FeAu2Ni [P4/mmm]
functional: EAM (force field)
remark: not the ground state
lowest zone-center optical phonon frequency (negative if imaginary): 86.75 cm^-1

orthorhombic GeS [Pnma]
functional: HSE06 hybrid DFT
calculated minimum direct band gap: 1.766 eV
measured: smallest direct gap 1.6 eV (single crystal, room-temperature absorption)